* Mg2HgCdS4 [I-42m], temperature: 300: r²SCAN c-axis lattice thermal conductivity at 300 K from the Boltzmann transport equation with r2SCAN 2.05 W/(m K)
* Sr4SiBi4 [P-43n], temperature: 300: r2SCAN+rVV10 c-axis lattice thermal conductivity at 300 K from the Boltzmann transport equation with r2SCAN 1.11 W/(m K)
* LaAcAl₂O₆ [Fm-3m], temperature: 300: r²SCAN c-axis lattice thermal conductivity at 300 K from the Boltzmann transport equation with r2SCAN 9.02 W/(m K)
* LiCuTe [F-43m], temperature: 300: r²SCAN c-axis lattice thermal conductivity at 300 K from the Boltzmann transport equation with r2SCAN 5.12 W/(m K)
* aluminum tantalate [I4₁md], temperature: 300: r²SCAN c-axis lattice thermal conductivity at 300 K from the Boltzmann transport equation with r2SCAN 10.60 W/(m K); vs observed: AlTaO4 (C2/m): thermal conductivity 3.9 W/(m K) (polycrystal, 94.5% dense, 298 K, laser flash with DSC heat capacity)
* GaSi₂Se [P-3m1], temperature: 300: r2SCAN+rVV10 c-axis lattice thermal conductivity at 300 K from the Boltzmann transport equation with r2SCAN 1.22 W/(m K)
* MgAl₂Te₄ [Pmm2], temperature: 300: r2SCAN+rVV10 c-axis lattice thermal conductivity at 300 K from the Boltzmann transport equation with r2SCAN 2.68 W/(m K)
* rhombohedral lanthanum aluminate [R-3c], temperature: 300: r²SCAN c-axis lattice thermal conductivity at 300 K from the Boltzmann transport equation with r2SCAN 11.53 W/(m K); vs observed: thermal conductivity 9 W/(m K) (295 K)
* AlSi₄C₄N [R3m], temperature: 300: r²SCAN c-axis lattice thermal conductivity at 300 K from the Boltzmann transport equation with r2SCAN 190.33 W/(m K)
* chalcopyrite zinc silicon phosphide [I-42d], temperature: 300, grain: 20: r²SCAN c-axis lattice thermal conductivity at 300 K from the Boltzmann transport equation with r2SCAN 27.97 W/(m K)
* Be₂Al₂O₅ [Pna2₁], temperature: 300: r²SCAN c-axis lattice thermal conductivity at 300 K from the Boltzmann transport equation with r2SCAN 27.04 W/(m K)
* stannite-type Cu₂ZnSiTe₄, temperature: 300: r²SCAN c-axis lattice thermal conductivity at 300 K from the Boltzmann transport equation with r2SCAN 7.22 W/(m K)
* PbBiTeI3 [P-4m2], temperature: 300: r2SCAN+rVV10 c-axis lattice thermal conductivity at 300 K from the Boltzmann transport equation with r2SCAN 0.47 W/(m K)
* MgNb₂O₄ [Pnnm], temperature: 300: r²SCAN c-axis lattice thermal conductivity at 300 K from the Boltzmann transport equation with r2SCAN 45.48 W/(m K)
* Sn4WO11 [P-1], temperature: 300: r²SCAN c-axis lattice thermal conductivity at 300 K from the Boltzmann transport equation with r2SCAN 17.23 W/(m K)
* LaIr4Sn3Sb9 [R3], temperature: 300: r2SCAN+rVV10 c-axis lattice thermal conductivity at 300 K from the Boltzmann transport equation with r2SCAN 2.97 W/(m K)
* Zn₃BeS₄ [P-43m], temperature: 300: r²SCAN c-axis lattice thermal conductivity at 300 K from the Boltzmann transport equation with r2SCAN 18.03 W/(m K), r2SCAN isotope effect P = (κ_pure − κ_nat)/κ_nat on the lattice thermal conductivity at 300 K 7.6 %
* PtGeIrAsS₂ [Pc], temperature: 300, grain: 20: r2SCAN+rVV10 c-axis lattice thermal conductivity at 300 K from the Boltzmann transport equation with r2SCAN 29.02 W/(m K)
* Sb₃Se₂ [C2/m], temperature: 300: r2SCAN+rVV10 c-axis lattice thermal conductivity at 300 K from the Boltzmann transport equation with r2SCAN 0.63 W/(m K)
* hexagonal Li2O2 [P63/mmc], temperature: 300, grain: 20: r²SCAN c-axis lattice thermal conductivity at 300 K from the Boltzmann transport equation with r2SCAN 5.67 W/(m K)
* CuAl4As3TeSe [Imm2], temperature: 300: r²SCAN c-axis lattice thermal conductivity at 300 K from the Boltzmann transport equation with r2SCAN 5.93 W/(m K)
* α-germanium telluride, temperature: 300: r2SCAN+rVV10 c-axis lattice thermal conductivity at 300 K from the Boltzmann transport equation with r2SCAN 2.74 W/(m K); vs observed: thermal conductivity 4.4 W/(m K)
* kesterite Ag₂ZnSnTe₄, temperature: 300: r²SCAN c-axis lattice thermal conductivity at 300 K from the Boltzmann transport equation with r2SCAN 1.78 W/(m K)
* CuB₄As₃S₂ [I-4m2], temperature: 300: r²SCAN c-axis lattice thermal conductivity at 300 K from the Boltzmann transport equation with r2SCAN 11.64 W/(m K)
* Li₂CuTaSe₄ [P-42m], temperature: 300: r²SCAN c-axis lattice thermal conductivity at 300 K from the Boltzmann transport equation with r2SCAN 7.25 W/(m K)
* thallium antimony telluride [P2₁/c], temperature: 300: r2SCAN+rVV10 c-axis lattice thermal conductivity at 300 K from the Boltzmann transport equation with r2SCAN 0.42 W/(m K); vs observed: TlSbTe2 (α-NaFeO2 type, R-3m): thermal conductivity 0.6 W/(m K) (lattice part)
* ordered Ga₀.₇₅Al₀.₂₅N [P6₃mc], temperature: 300: r²SCAN c-axis lattice thermal conductivity at 300 K from the Boltzmann transport equation with r2SCAN 142.89 W/(m K)
* 2H-CuAlO2 [P63/mmc], temperature: 300, grain: 1000: r²SCAN c-axis lattice thermal conductivity at 300 K from the Boltzmann transport equation with r2SCAN 81.22 W/(m K); vs observed: CuAlO2 (delafossite, R-3m): thermal conductivity 3.5 W/(m K) (298 K, bulk material)
* ordered InAs₀.₂₅P₀.₇₅ [P-43m], temperature: 300: r2SCAN+rVV10 c-axis lattice thermal conductivity at 300 K from the Boltzmann transport equation with r2SCAN 41.24 W/(m K)
* AgCu₂TaSe₄ [P-42m], temperature: 300: r²SCAN c-axis lattice thermal conductivity at 300 K from the Boltzmann transport equation with r2SCAN 2.81 W/(m K)
* double perovskite cesium sodium yttrium fluoride, temperature: 300: r²SCAN c-axis lattice thermal conductivity at 300 K from the Boltzmann transport equation with r2SCAN 1.00 W/(m K)
* Ba₇Hf(BO₃)₆ [R-3], temperature: 300: r²SCAN c-axis lattice thermal conductivity at 300 K from the Boltzmann transport equation with r2SCAN 1.23 W/(m K)